First-principles data

Task: estimate the GGA-PBEsol result for InB2N3 (Cmc21) (+0.75% biaxial strain in the (100) plane).
Answer: volume 8.4 Å³/atom

Task: estimate the r²SCAN result for Mg2Bi2O7 (C2/m).
Answer: density 5.926 g/cm³, mean distance to the nearest neighbour 2.014 Å, lattice constant a 6.819 Å, lattice constant b 9.118 Å, lattice constant c 5.335 Å and β of the conventional cell 102.1 °

Task: estimate the HSE result for half-Heusler ZrPdSn.
Answer: calculated band gap 0.70 eV

Q: What does PBE0 give for AgCuCl2 (P3m1) (+2.4% biaxial strain in the (0001) plane)?
A: The calculated band gap is 2.80 eV.

Q: What does GGA-PBE give for HfZrTiN3 (P3m1) (-0.5% uniaxial strain along [0001])?
A: The density of states within about 0.2 eV of the Fermi level is 0.352 states/eV per atom, the energy relative to the unstrained cell is 0.260 meV/atom and the uniaxial stress, positive in tension is -1.591 GPa.

Q: What does GGA-PBEsol give for chalcopyrite MgSiAs2 (I-42d) (remark: without LO-TO splitting)?
A: The highest zone-center phonon frequency is 389 cm-1.

Q: What does PBE+U give for Na4CuFeF8 (I4/mcm)?
A: The net magnetic moment is 0.36 μB/atom.

Q: What does PET-OMAD-S (machine-learned potential) give for Ti2Nb2CN3 (Pmmm)?
A: The formation energy is -1.42 eV/atom.

Task: estimate the GGA-PBE result for BiSbAs2O10 (P-1) (+1% biaxial strain in the (100) plane).
Answer: lattice constant a 5.529 Å, lattice constant b 5.824 Å, lattice constant c 7.473 Å, density 5.044 g/cm³, mean distance to the nearest neighbour 1.805 Å and shortest distance from Bi to its first shell of neighbours 2.089 Å

Task: estimate the r²SCAN result for Ru2PtNi (P3m1) (-1.5% biaxial strain in the (0001) plane).
Answer: strain normal to the (0001) plane 1.263 %

Task: estimate the GGA-PBE result for Sc2FeAlO6 (Fm-3m).
Answer: density of states within about 0.2 eV of the Fermi level 0.355 states/eV per atom, spin polarisation near the Fermi level -97.07 % and largest spin moment on one atom 0.950 μB

Q: What does revTPSS give for Ba2RuSnO6 (P4/mmm)?
A: The density of states within about 0.2 eV of the Fermi level is 0.261 states/eV per atom, the spin polarisation near the Fermi level is -75.26 % and the largest spin moment on one atom is 1.464 μB.

Q: What does HSE give for Sc3Ga2N5 (Immm)?
A: The calculated smallest direct gap is 2.241 eV.

When CdO (Fm-3m) is measured, the formation enthalpy is -258.4 kJ/mol (298 K, Kubaschewski thermochemical tables).
Task: estimate the GGA-PBEsol result for CdO (F-43m).
Answer: formation energy -1.01 eV/atom

Task: estimate the WC result for BaPd2PAs (P4mm) (+4.5% shear strain between [001] and [100]).
Answer: density of states within about 0.2 eV of the Fermi level 0.387 states/eV per atom

Q: What does GGA-PBEsol give for NiPt (Pm-3m) (at 1.5 GPa)?
A: The density of states within about 0.2 eV of the Fermi level is 1.663 states/eV per atom, the mean Fermi velocity is 3.195 10⁵ m/s, the elastic constant C11 is 212.3 GPa, the elastic constant C12 is 288.5 GPa and the elastic constant C44 is 160.5 GPa.